[r2SCAN] ZnSnCl6 (P3, trigonal): effective mass of electrons = 0.79 m₀
[HSE06] Sc4AsTeSeS (P2/m) (remark: doubtful: it includes the strain energy of another functional's geometry): formation enthalpy = -1.70 eV per atom
[LDA] Co2AgCu2 (I4mm, tetragonal): N(E) within ~0.2 eV of E_F = 0.664 states/eV per atom, spin polarisation near the Fermi level = -43.30 %, max. atomic spin moment m_s = 1.506 μ_B
[HSE06] Pt4Cd3Al (I4/mmm, tetragonal): formation enthalpy = -0.63 eV per atom
[r2SCAN+D3(BJ)] InSeCl (Pmmn): onset energy of strong light absorption (abs. coeff. 10/μm) = 2.850 eV, reflectance (589 nm) = 21.72 %, refractive index n (λ = 589 nm) = 2.744, k (589 nm) = 0.065, refractive index n (λ = 193 nm) = 2.165, k (193 nm) = 1.652
[r2SCAN] YNiIn (P-62m, hexagonal), +3% biaxial strain in the (10-10) plane: N(E) within ~0.2 eV of E_F = 0.758 states/eV per atom, direction-averaged in-plane stress σ_ip (positive for tension) = 3.610 GPa
[r2SCAN] ordered AlP0.75As0.25 (R3m, rhombohedral), on the lattice of Ga4P3As: static dielectric constant κ = 9.6
[LDA] Cu3AsS3Se (Cm, monoclinic), -0.75% biaxial strain in the (010) plane: N(E) within ~0.2 eV of E_F = 0.154 states/eV per atom
[r2SCAN] Mn6CAs2 (P-31m, trigonal), at 10 GPa (remark: doubtful): net magnetic moment μ = 2.08 μB/atom
[PBEsol] LaRuCoSi2 (I-4m2): single-crystal elastic constant C33 = 172.4 GPa, single-crystal elastic constant C44 = 94.13 GPa, Poisson's ratio (Voigt–Reuss–Hill average) = 0.244, aggregate compressional wave velocity V_P = 5.891 km s⁻¹, polycrystalline transverse sound velocity = 3.429 km s⁻¹, elastic-constant Debye temperature T_D = 445.0 K
[r2SCAN] YAg (Cmcm, orthorhombic): formation enthalpy = -0.32 eV per atom; vs lab value: YAg (Pm-3m): formation enthalpy = -53.6 kJ/mol
[r2SCAN] Y2NBi (P4/nmm, tetragonal), +4.5% shear strain between [100] and [001]: calculated band gap = 0.00 eV